DFT results

crystal  symmetry  system  theory  remark  result  experiment
Rh<sub>2</sub>CoIr<sub>3</sub>HfAs<sub>4</sub>  Pm, no. 6  -  PBE  -  D<sub>calc</sub> 12.88 g/cm³; mean nearest-neighbor separation 2.454 Å; a-axis lattice constant 7.234 Å; unit cell dimension b 3.717 Å; cell parameter along the c axis 7.267 Å; β (conventional cell) 119.5 deg  -
AlAs  -  -  r2SCAN  -  average volume per atom 23 Å3/atom  volume = 22.67 Å³/atom (diffraction)
zinc-blende GaSb  F-43m  (110) surface, 8.6 Å film  LDA  -  E<sub>vac</sub> − E<sub>CBM</sub> 4.2 eV  electron affinity = 4.06 eV (single crystal, (110) face, photoelectric threshold minus gap)
In<sub>3</sub>Au<sub>2</sub>Sb  R3m, no. 160  Zn<sub>Au</sub> center (next to 5 In and 3 Sb), 1 in 8  PBE  -  DOS within ~0.4 eV of E<sub>F</sub> 0.351 states/eV per atom  -
monoclinic NbAlO<sub>4</sub>  C2/m, no. 12  (100) surface, 11.7 Å film  revPBE  doubtful: it includes the strain energy of another functional's geometry  surface energy 1.3 J/m2  -
InTe  P-6m2, no. 187  -  PBE+D3(BJ)  doubtful: the gap is so narrow that the bands may be inverted  m<sub>h</sub>* (harmonic average over directions) 0.071 m0  InTe (tetragonal, I4/mcm): hole mass = 0.26 m_e
RuZrSi<sub>2</sub>  Pmc2<sub>1</sub>, no. 26  (010) surface, 21.2 Å film  PET-OMat-S (machine-learned potential)  -  surface energy 2.1 J/m2  -
Ga<sub>3</sub>NAs<sub>2</sub>  Imm2, no. 44  (100) surface, 3.8 Å film  r2SCAN  doubtful: it includes the strain energy of another functional's geometry  surface energy 0.5 J/m2  -
Al<sub>3</sub>CuAg  P3m1, no. 156  -  MACE-MPA-0 (machine-learned potential)  -  compression modulus 82 GPa  -
ordered WSe<sub>0.25</sub>Te<sub>1.75</sub>  Pm, no. 6  -  PBE+D3(BJ)  -  DOS within ~0.4 eV of E<sub>F</sub> 0.287 states/eV per atom  -
Al<sub>4</sub>PbBaTe<sub>8</sub>  P422, no. 89  -  HSE06  -  calculated maximum bandgap in the neighbourhood of the Fermi energy 2.290 eV; calculated energy of the lowest unoccupied state relative to the highest occupied state 2.290 eV  -
In<sub>4</sub>SbAsP<sub>2</sub>  P-42m, no. 111  -  PET-OMat-S (machine-learned potential)  -  polycrystalline shear modulus in the Voigt-Reuss-Hill approximation 26.14 GPa; isotropic Young's modulus in the Voigt–Reuss–Hill (VRH) scheme 66.45 GPa; ω<sub>max</sub>(Γ) of the simulation cell 277.1 1/cm; In<sub>4</sub>Sb<sub>3</sub>As–In<sub>4</sub>AsP<sub>3</sub> mixing energy (P-43m endmembers as reference) 26.54 meV per atom; ν (Hill average) 0.271; empirically predicted hardness H<sub>V</sub> 3.947 GPa  -
monoclinic FePO<sub>4</sub>  -  -  PBE  -  largest on-site spin moment 4.172 μB  FePO4 (Pnma): ordered moment = 4.15 μB (for Fe, at 2 K, by neutron diffraction, on a powder)
B<sub>2</sub>NP  R3m, no. 160  -  PBEsol  -  average volume per atom 9 Å3/atom  -
Pt  Fm-3m  (111) surface, 4.6 Å film  PBE  -  workfunction 5.6 eV  work function = 5.7 eV (single crystal, (111) face, photoemission)
zinc-blende InSb  F-43m  (110) surface, 6.9 Å film  rev-vdW-DF2  -  calculated minimum vertical band gap 0.727 eV  bulk InSb (sphalerite, F-43m): band gap = 0.18 eV (at Γ)
1T-HfS<sub>2</sub>  P-3m1, no. 164  two-dimensional (2D) nanosheet, 2 layers  GLLB-SC  -  electron effective mass m* 0.48 m0  -
WMoSi4  Cmmm  (010) surface, 11.7 Å film  PBEsol  -  workfunction 4.5 eV  -
Hf<sub>2</sub>CaSrO<sub>6</sub>  I-42m, no. 121  -  MACE-MPA-0 (machine-learned potential)  -  average volume per atom 14 Å3/atom  -
NiCo<sub>2</sub>Si<sub>6</sub>  P-3m1, no. 164  -  PBEsol  -  average volume per atom 13 Å3/atom  -
ordered Ta<sub>1.5</sub>Nb<sub>0.5</sub>O<sub>5</sub>  Pm, no. 6  F<sub>O</sub> center (site 8 of 10), 5% F  vdW-DF-cx  doubtful  M<sub>tot</sub> per cell 0.002 μB; largest on-site spin moment 0.001 μB  -
W3MoS7Te  Cm  sheet, 1 layer  r²SCAN+D3(BJ)  -  E<sub>form</sub> -0.8 eV per atom  -
GaAlB2N4  Cm  (010) surface, 5.7 Å film  PBEsol  -  mean nearest-neighbor separation 1.584 Å; geometric slab thickness excluding atomic radii 4.661 Å; shortest interatomic distance d<sub>min</sub> 1.441 Å  -
monoclinic Ga$_2$AlInO$_6$  Cm, monoclinic  -  MACE-MPA-0 (machine-learned potential)  -  compression modulus 141 GPa  -
FeRuV<sub>2</sub>  P4/mmm, no. 123  (110) surface, 6.2 Å film  PBE  doubtful  DOS within ~0.2 eV of E<sub>F</sub> 1.049 states/eV per atom; spin polarisation in the vicinity of the Fermi level 7.45 %; largest on-site spin moment 1.339 μB  -
CuAu-ordered GaSb<sub>0.5</sub>As<sub>0.5</sub>  P-4m2, no. 115  -  PBE  -  polycrystalline shear modulus in the Voigt-Reuss-Hill approximation 32.46 GPa; isotropic Young's modulus in the Voigt–Reuss–Hill (VRH) scheme 80.42 GPa; GaSb–GaAs mixing energy (F-43m endmembers as reference) 30.54 meV per atom; ν (Hill average) 0.239; longitudinal sound velocity v<sub>l</sub> (polycrystalline) 4.263 km s⁻¹; S-wave velocity of the polycrystalline material 2.498 km s⁻¹  -
rocksalt SrO  Fm-3m, no. 225  neutral Vac<sub>Sr</sub> center, 32-atom cell  PBE  -  calculated maximum bandgap in the neighbourhood of the Fermi energy 3.555 eV; calculated energy of the lowest unoccupied state relative to the highest occupied state 0.000 eV  undoped SrO (Fm-3m): band gap = 5.8 eV
m-ZrO<sub>2</sub>  -  -  PBEsol  -  average volume per atom 12 Å3/atom  volume = 11.70 Å³/atom (diffraction)
Sn<sub>2</sub>VSc  Pmn2<sub>1</sub>, no. 31  -  LDA  -  DOS within ~0.2 eV of E<sub>F</sub> 0.791 states/eV per atom; spin polarisation in the vicinity of the Fermi level 22.84 %; largest on-site spin moment 1.461 μB  -
ordered AlP<sub>0.4</sub>As<sub>0.6</sub>  Cm, no. 8  Sn<sub>As</sub> center (site 3 of 3), 1 in 9  PW91  doubtful: it includes the strain energy of another functional's geometry  substitution energy 2.5 eV  -
LaB<sub>2</sub>C<sub>2</sub>  C2/m, no. 12  neutral B<sub>i</sub> center, 30-atom cell  PBE  -  DOS within ~0.4 eV of E<sub>F</sub> 0.181 states/eV per atom  -
ReMoS<sub>4</sub>  Pm, no. 6  two-dimensional (2D) nanosheet, 1 layer  PBE+D3(BJ)  -  E<sub>form</sub> -0.6 eV per atom  -